pyrochlore Sm2Hf2O7: theory against experiment

### Lattice constant a
| source | value | notes |
|---|---|---|
| PBE | 10.65 Å | calculated |
| expt. | 10.584 Å | polycrystal, 295 K, synchrotron X-ray diffraction |